Simulation summary

[DFT-LDA] SnGeSe2 [P21/m], sheet, 2 layers: electron affinity χ = 4.28 eV
[PBE+D3(BJ)] ε-InSe [P-6m2, hexagonal], two-dimensional structure, layer count 2: electron affinity χ = 4.56 eV; vs observed: InSe (layered, R3m): electron affinity 4.45 eV (few layers)